Formula; Symmetry; System; Theory; Remark; Result; observed
Mn1 Te1; I-4m2; at 6 GPa; PBEsol; doubtful; "lattice constant a 4.313 Å; lattice constant c 5.589 Å"; -
Mn1 S5 Zn4; P3m1; -2.4% biaxial strain in the (11-20) plane; PBE; -; "lattice constant a 3.824 Å; lattice constant c 31.01 Å; density 3.942 g/cm³; mean distance to the nearest neighbour 2.339 Å; shortest distance from Mn to its first shell of neighbours 2.376 Å; longest distance from Mn to its first shell of neighbours 2.386 Å"; -
Mg1 S2 Se1 Zn2; Imm2; -; PBEsol; -; "lattice constant a 3.900 Å; lattice constant b 11.84 Å; lattice constant c 5.542 Å; density 3.870 g/cm³; mean distance to the nearest neighbour 2.362 Å"; -
Ge3 S1 Se3 Sn1; Pm; +1.5% uniaxial strain along [001]; rev-vdW-DF2; -; "lattice constant a 4.399 Å; lattice constant b 3.906 Å; lattice constant c 11.17 Å; density 5.238 g/cm³; mean distance to the nearest neighbour 2.565 Å; shortest distance from Se to its first shell of neighbours 2.578 Å"; -
Ga5AlN6; P3m1; +2.4% biaxial strain in the (0001) plane; PBEsol; -; "lattice constant a 3.246 Å; lattice constant c 15.28 Å; density 5.474 g/cm³; mean distance to the nearest neighbour 1.950 Å; shortest distance from N to its first shell of neighbours 1.900 Å; longest distance from N to its first shell of neighbours 1.972 Å"; -
As2 Eu1 Ir2; P3_221; -; PBE+U; -; "lattice constant a 7.023 Å; lattice constant c 7.379 Å"; -
plattnerite (PbO2); -; -; PBE; -; "lattice constant a 5.083 Å; lattice constant c 3.444 Å; density 8.926 g/cm³; mean distance to the nearest neighbour 2.207 Å; shortest distance from Pb to its first shell of neighbours 2.207 Å; longest distance from Pb to its first shell of neighbours 2.214 Å"; a = 4.955, c = 3.383 Å (rutile, powder, neutron diffraction), density 9.375 g/cm³ (plattnerite, given as specific gravity)
Hg1 Mg1 Pb3 Te5; R3m; at 6 GPa; PBE; -; "lattice constant a 4.340 Å; lattice constant c 53.21 Å; density 8.520 g/cm³; mean distance to the nearest neighbour 3.028 Å; shortest distance from Pb to its first shell of neighbours 3.126 Å; longest distance from Pb to its first shell of neighbours 3.177 Å"; -
ordered K0.5Na0.5I; R-3m; +3% biaxial strain in the (0001) plane; PBEsol; -; "lattice constant a 4.855 Å; lattice constant c 22.67 Å; density 3.400 g/cm³; mean distance to the nearest neighbour 3.333 Å; shortest distance from Na to its first shell of neighbours 3.282 Å; longest distance from Na to its first shell of neighbours 3.282 Å"; -
B2 CoGa; Pm-3m; -; PBE; -; "lattice constant a 2.881 Å; density 8.930 g/cm³; mean distance to the nearest neighbour 2.495 Å; shortest distance from Co to its first shell of neighbours 2.495 Å; longest distance from Co to its first shell of neighbours 2.495 Å"; a = 2.883 Å (diffraction)
Ag2 Ca1 Pb2 Zr1; P-62m; at 4 GPa; PBE; -; "lattice constant a 7.222 Å; lattice constant c 9.167 Å; density 9.160 g/cm³; mean distance to the nearest neighbour 2.911 Å; shortest distance from Pb to its first shell of neighbours 2.811 Å; longest distance from Pb to its first shell of neighbours 3.210 Å"; -
Ba2 O6 Sn1 Zr1; Fm-3m; at 6 GPa; PBEsol; -; "lattice constant a 8.205 Å; density 6.980 g/cm³; mean distance to the nearest neighbour 2.217 Å; shortest distance from Ba to its first shell of neighbours 2.901 Å; longest distance from Ba to its first shell of neighbours 2.901 Å; change in volume -3.414 %"; -